Mg2PN3 in Cmc21 by r²SCANh → computed energy band gap 5.08 eV; vs observed: band gap 5.3 eV (powder, N K-edge X-ray emission and absorption spectroscopy)
SnSiTe3 in P-31m by r²SCAN+rVV10 → mass density 5.59 g/cm^3, ΔE vs. competing phases -25 meV atom⁻¹, cohesion energy 3.35 eV per atom, DOS at E_F 0.40 per eV per atom